Computed values

PdAu (R-3m) (+1% biaxial strain in the (0001) plane, other dimensions held) was studied in EAM (force field), where its total energy per atom referenced to zero strain equals 3.656 meV per atom and its ⟨σ∥⟩ (tension positive) equals 3.597 GPa.
CuPt-type InAlP2 was studied in LDA, where its hole effective mass (harmonic mean over directions) equals 0.242 m_0.
PbSrTi2O6 (P4mm) (+3% uniaxial strain along [110]) was studied in GGA-PBE, where its cell volume per atom equals 12.6 Å3/atom.
Within PET-MAD-S 1.6 (machine-learned potential), HfNi2Si2 (I4/mmm) (+2% biaxial strain in the (100) plane) is found to have a total energy per atom referenced to zero strain of 8.525 meV per atom and a ⟨σ∥⟩ (tension positive) of 4.859 GPa.
Within GW (G0W0@PBEsol), HfPN3 (Amm2) is found to have a computed Eg of 2.02 eV.
B5N4P (R3m) (-4.5% biaxial strain in the (0001) plane, other dimensions held) was studied in PET-MAD-S 1.6 (machine-learned potential), where its total energy per atom referenced to zero strain equals 67.08 meV per atom and its ⟨σ∥⟩ (tension positive) equals -37.95 GPa.
Within EAM (force field), B11 ZrAg (remark: doubtful: it relaxed to a cell whose proportions differ from the given one's by over 8%) is found to have a bulk modulus K of 110 GPa.
β-SiC (-3% strain applied along the [110] axis) was studied in GW (G0W0@PBE), where its computed Eg equals 1.91 eV. In the lab, unstrained SiC (3C, F-43m) shows a band gap of 2.23 eV (300 K).
Within GGA-PBE, Pb3SnSe4 (P4/mmm, No. 123) (+2.4% [110] uniaxial strain, lateral dimensions fixed) is found to have an average nearest-neighbour interatomic distance of 3.071 Å, a shortest Sn–X distance (X in the first shell) of 3.052 Å and a distance from tin to the furthest atom in its first coordination sphere of 3.159 Å.
Within rigid-ion Morse (force field), low clinoenstatite MgSiO3 is found to have a cell volume per atom of 10.7 Å3/atom. When it is measured, the volume is 10.61 Å³/atom (diffraction).
c-ZrO2 (under 3 GPa) was studied in GGA-PBE, where its hole effective mass (harmonic mean over directions) equals 0.709 m_0.
Within GGA-PBE, Co4AgCu3 (I4/mmm, No. 139) (+2.4% strain applied along the [001] axis) is found to have an a of 3.526 Å, a c-axis length of 15.85 Å, a density of 9.008 g/cm^3, an average nearest-neighbour interatomic distance of 2.493 Å, a shortest Cu–X distance (X in the first shell) of 2.493 Å and a distance from copper to the furthest atom in its first coordination sphere of 2.720 Å.
Within GGA-PBEsol, HfNb2CN2 (P3m1, No. 156) is found to have a ΔHf of -1.24 eV/atom.
LaPd5 (P6/mmm, No. 191) (under biaxial strain of +3% in the (0001) plane) was studied in SCAN, where its electronic density of states near the Fermi level (within about 0.2 eV) equals 0.764 states/eV per atom, its total energy per atom referenced to zero strain equals 18.19 meV per atom and its ⟨σ∥⟩ (tension positive) equals 5.291 GPa.
LaFeO3 (Pm-3m) was studied in GGA-PBE, where its electronic density of states near the Fermi level (within about 0.2 eV) equals 0.488 states/eV per atom, its spin polarization near the Fermi level equals -57.89 % and its maximum atom-resolved spin moment equals 2.663 μB. When LaFeO3 (Pnma) is measured, the ordered moment is 4.65 μB (for Fe, 43 K, neutron powder diffraction).
Within GGA-PBE, Zn2SSe (Cm, No. 8) is found to have a ΔHf of -0.74 eV/atom.
Within GGA-PBE, HgCdSTe (P-4m2, No. 115) (remark: without LO-TO splitting) is found to have a maximum zone-center phonon frequency (no LO-TO splitting) of 231 cm-1.
LiOH (P4/nmm) (+1% biaxial strain in the (001) plane) was studied in PBE+D3(BJ), where its hole effective mass (harmonic mean over directions) equals 1.801 m_0, its total energy per atom referenced to zero strain equals 0.247 meV per atom and its ⟨σ∥⟩ (tension positive) equals 0.758 GPa.
W2MoSi6 (Immm, No. 71) was studied in GGA-PBE, where its cell volume per atom equals 13.7 Å3/atom.
Within LDA, 1T-TiSe2 (P-3m1, No. 164) (under biaxial strain of +3% in the (0001) plane) (remark: without LO-TO splitting) is found to have a maximum zone-center phonon frequency (no LO-TO splitting) of 294 cm-1.
PbGeSi14 (P-42m) was studied in PET-MAD-S 1.6 (machine-learned potential), where its Hill shear modulus equals 48.81 GPa, its polycrystalline Young's modulus (Hill) equals 121.6 GPa, its second-order elastic constant C11 equals 127.5 GPa, its second-order elastic constant C12 equals 55.53 GPa, its second-order elastic constant C13 equals 55.86 GPa and its second-order elastic constant C33 equals 128.2 GPa.
Ga2TeSe (R3m) (+2% biaxial strain in the (0001) plane) was studied in r²SCAN, where its computed Eg equals 0.35 eV. Measurements on GaTe0.5Se0.5 (alloy, monoclinic, C2/m) find a band gap of 1.8 eV (nanostructure, photoluminescence).
Within r²SCAN, Ti3MoSi8 (Amm2) is found to have an electronic density of states near the Fermi level (within about 0.4 eV) of 0.377 states/eV per atom.
alpha-Ta5Si3 (under biaxial strain of +1% in the (001) plane) was studied in LDA, where its cell volume per atom equals 15.6 Å3/atom. Measurements on unstrained Ta5Si3 (I4/mcm) find a volume of 15.76 Å³/atom (diffraction).